Calculated properties

PBEsol gives La2MnN2Cl2 (I4/mmm, tetragonal) (remark: doubtful) a highest spin moment of any atom of 2.729 μ_B.
PBEsol+U gives CdV2P4O14 (P-1, triclinic) a highest spin moment of any atom of 1.869 μ_B.
PBE+D3(BJ) gives VS2 (vanadium(IV) sulfide) (Pa-3, cubic) a highest spin moment of any atom of 2.161 μ_B and a ΔE relative to Imma of -194.0 meV atom⁻¹.
PBE predicts that TaCr7Co4As12 (Pm) has a highest spin moment of any atom of 2.440 μ_B.
When Ca2CoSi2O7 (P-421m) is measured, the ordered moment is 3.1 μB (for Co, give or take 0.2, at 2 K, by neutron diffraction, on a single crystal). r²SCAN0 gives melilite-type Ca2CoSi2O7 (FM ordering) a highest spin moment of any atom of 2.740 μ_B.
PBE predicts that Ru2Co2Cu3Al7 (P4mm, tetragonal) (under an applied pressure of 9 GPa) (remark: doubtful) has a highest spin moment of any atom of 0.000 μ_B.
LDA gives LaBi2FeO6 (R3) a highest spin moment of any atom of 4.073 μ_B.
PBE predicts that Cs3NiPb4 (Cmcm, orthorhombic) has a highest spin moment of any atom of 0.000 μ_B.
HSE06 gives CrAl3O6 (R3, rhombohedral) a highest spin moment of any atom of 2.873 μ_B.
PBEsol predicts that HfTi2MoO8 (Cmmm, orthorhombic) (remark: doubtful) has a highest spin moment of any atom of 1.288 μ_B.
r2SCAN gives RbFeF4 (rubidium iron tetrafluoride) (P4/mmm, tetragonal) (under biaxial strain of +2% in the (001) plane) (remark: doubtful: the result may have an error that comes from the set-up or the analysis) a highest spin moment of any atom of 3.932 μ_B.
HSEsol gives VNbO4 (I-4m2, tetragonal) (antiferromagnetic order between adjacent (110) planes) a highest spin moment of any atom of 1.478 μ_B.
PBE+U gives K3Mn2FeF9 (P63/mmc, hexagonal) a highest spin moment of any atom of 4.650 μ_B.
PBE+U predicts that V2Mn5SbO12 (C2/m, monoclinic) has a highest spin moment of any atom of 4.550 μ_B.
r2SCAN gives RuFeAl2 (P4/mmm, tetragonal) (under an applied pressure of 4 GPa) (remark: doubtful) a highest spin moment of any atom of 1.963 μ_B.
HSE03 predicts that La2TiFeO6 (R-3, rhombohedral) (under biaxial strain of +2% in the (0001) plane) has a highest spin moment of any atom of 3.647 μ_B.
PBE+U predicts that Eu4Sc7Ru4 (Fm-3m) has a highest spin moment of any atom of 6.720 μ_B.
PBE gives Ti8Mn2NiCu (P4/mmm) a highest spin moment of any atom of 0.010 μ_B.
AM05+U gives spinel MnIn2O4 a highest spin moment of any atom of 4.590 μ_B.
PBE predicts that Sc2VIr5B2 (P4/mbm, tetragonal) has a highest spin moment of any atom of 0.490 μ_B.
PBE predicts that GdLaPd4 (F-43m, cubic) has a highest spin moment of any atom of 6.904 μ_B.
r2SCAN gives Cu2TlSe2O10 (C2/m, monoclinic) a highest spin moment of any atom of 0.377 μ_B.
PBE predicts that a 2D slab of Cr2F3Cl3 (uniaxially strained in-plane by +0.8%, normal to a shortest lattice vector) has a highest spin moment of any atom of 3.043 μ_B.
PBE+U gives Sr4Mg3NiF16 (Cm, monoclinic) a highest spin moment of any atom of 1.850 μ_B.
r2SCAN predicts that Mn2AgO4 (Fd-3m, cubic) has a highest spin moment of any atom of 3.630 μ_B.
PBE+U predicts that FeZr2O5 (Cmcm, orthorhombic) has a highest spin moment of any atom of 3.750 μ_B.
PBEsol gives Ba2RuPbO6 (P4/mmm, tetragonal) (uniaxial strain ∥ [100]: +2.4%) a highest spin moment of any atom of 1.883 μ_B, an E_strain of 4.705 meV atom⁻¹ and an applied uniaxial stress (σ > 0 for tension) of 4.489 GPa.
In experiments on Fe2SiO4 (Pnma), the ordered moment is 4.4 μB (single crystal, for Fe, single-crystal neutron diffraction). LDA gives Fe2SiO4 (iron(II) orthosilicate) (Fmm2, orthorhombic) a highest spin moment of any atom of 3.255 μ_B.
Experimentally, Ba2FeSi2O7 (P-421m) has an ordered moment of 2.95 μB (tetragonal, for Fe, neutron powder diffraction). r2SCAN gives Ba2FeSi2O7 (P-421m, tetragonal) a highest spin moment of any atom of 3.610 μ_B.
LDA+U predicts that MgNiFe4O8 (R3m) (remark: not the ground state) has a highest spin moment of any atom of 4.195 μ_B.
PBEsol predicts that Tl2MnGeTe4 (I-42m, tetragonal) (under biaxial strain of -1.2% in the (001) plane) has a highest spin moment of any atom of 3.942 μ_B, an E_strain of 1.047 meV atom⁻¹ and an average in-plane stress (tensile positive) of -0.491 GPa.
PBE+U gives BaCoC2O6 (C2/m, monoclinic) a highest spin moment of any atom of 2.760 μ_B.